* Na₂LiCa₆N₃Se₃ (space group C2/m, #12), +1.5% biaxial strain in the (100) plane: HSE06 calculated E_gap 1.80 eV
* Ir₂NiCuAl₆ (space group Amm2, #38), at 10 GPa: PET-OMat-S (machine-learned potential) V/N 13.1 Å^3/atom
* Au₅AgSb (space group P4/mmm, #123), -4.5% biaxial strain in the (100) plane: PET-OMat-S (machine-learned potential) V/N 19.7 Å^3/atom
* C₂₂H₁₄ (pentacene) (space group P-1, #2), at 0.5 GPa: r2SCAN+D4 V/N 8.8 Å^3/atom [experiment: C22H14 (P-1) at ambient pressure: volume 9.61 Å³/atom (103 K, diffraction)]
* Co₂RuNi₂Al₅ (space group P4mm, #99): SevenNet-l3i5 (machine-learned potential) compression modulus 180 GPa
* Au₈In₂Bi (space group P-1, #2), -0.8% biaxial strain in the (100) plane: MACE-MPA-0 (machine-learned potential) (remark: doubtful) energy difference ΔE with respect to the unstrained lattice 0.325 meV atom⁻¹, half-trace of the in-plane stress tensor (compression negative) -0.304 GPa
* AgScSe₂ (space group P4₂/m, #84): HSE06 V/N 33.6 Å^3/atom
* Al5MoRh4 (space group P4/mmm): PET-OMat-S (machine-learned potential) V/N 13.9 Å^3/atom
* LuMn₆Se₈ (space group Fm-3m, #225): PET-OMat-S (machine-learned potential) (remark: not the ground state) V/N 29.7 Å^3/atom
* Sc5MnPd4 (space group P4/mmm), spins alternating (110) planes: PBEsol density 6.910 g cm⁻³, mean nearest-neighbor separation 2.780 Å
* In₄BP₂As₃ (space group R3m, #160): PBEsol density of states N(E) averaged over approximately E_F ± 0.2 eV 0.041 states/eV per atom
* Sc₄CoPd₂Zn (space group R-3m, #166): MACE-MPA-0 (machine-learned potential) ΔE_f -0.62 eV/atom